DFT results

According to r²SCAN+rVV10, alpha-SnS (Pnma) has a V/N of 25 Å^3/atom. When SnS (Pnma) is measured, the volume is 24.31 Å³/atom (diffraction).